{"compound": "Sc6BC", "space_group": "P2/m, No. 10", "system": "+1.6% biaxial strain parallel to (001), zero out-of-plane strain", "method": "GGA-PBEsol", "mean density of states in a window of roughly ±0.2 eV centred on EF [states/eV per atom]": 1.226, "strain energy [meV per atom]": 4.868, "mean in-plane normal stress in the tension-positive convention [GPa]": 2.645}
{"compound": "MnCu5As", "space_group": "P4/mmm, No. 123", "system": "pressure: 10 GPa", "method": "r²SCAN", "mean density of states in a window of roughly ±0.2 eV centred on EF [states/eV per atom]": 0.432, "spin polarization ratio near the Fermi energy [%]": -19.22, "largest atomic spin magnetic moment [μB]": 3.978}
{"compound": "Ga4PAs3", "space_group": "Amm2", "method": "WC", "polycrystalline shear wave velocity [km/s]": 2.969, "Debye temperature ΘD from the average sound velocity [K]": 348.5}
{"compound": "WCrIr6", "space_group": "P4/mmm, No. 123", "method": "r²SCAN", "mean density of states in a window of roughly ±0.2 eV centred on EF [states/eV per atom]": 0.601, "spin polarization ratio near the Fermi energy [%]": 46.22, "largest atomic spin magnetic moment [μB]": 2.771}
{"compound": "Li4OBr2", "space_group": "I4/mmm", "system": "+1% biaxial strain in the (110) plane", "method": "GGA-PBEsol", "remark": "doubtful", "hole conductivity effective mass (directional harmonic mean) [mₑ]": 1.712}
{"compound": "BeCd4Te5", "space_group": "I-4, No. 82", "method": "r²SCAN", "remark": "without LO-TO splitting", "ω_max(Γ) [cm^-1]": 404}
{"compound": "pyrite-type GeN2", "method": "r²SCAN", "remark": "doubtful", "hole conductivity effective mass (directional harmonic mean) [mₑ]": 0.491}
{"compound": "NpCuS2", "space_group": "P21/c", "method": "LDA", "volume per atom [Å³/atom]": 17.1}
{"compound": "Rb3NaAu2As2", "space_group": "Pm", "method": "HSE06", "theoretical smallest direct gap [eV]": 1.452}
{"compound": "Ta3CrAl2C2", "space_group": "P3m1, No. 156", "system": "+1% (0001) biaxial strain", "method": "r²SCAN", "lattice parameter a [Å]": 3.066, "c [Å]": 13.42, "ρ_calc [g cm⁻³]": 10.23, "mean distance to the closest neighbouring atom [Å]": 2.276, "minimum first-shell coordination distance d_min of Cr [Å]": 2.002, "maximum distance from Cr to its first-shell neighbors [Å]": 2.002}
{"compound": "CO2", "space_group": "Fm-3m, No. 225", "method": "GGA-PBEsol", "remark": "doubtful: it includes the strain energy of another functional's geometry", "total energy with respect to the P42/mnm structure [meV per atom]": 3480}
{"compound": "wolframite InTaO4", "space_group": "P2/c, No. 13", "system": "-1% (001) biaxial strain", "method": "r²SCAN", "volume per atom [Å³/atom]": 12.0, "experimental value": "unstrained InTaO4 (P2/c): volume 11.98 Å³/atom (diffraction)"}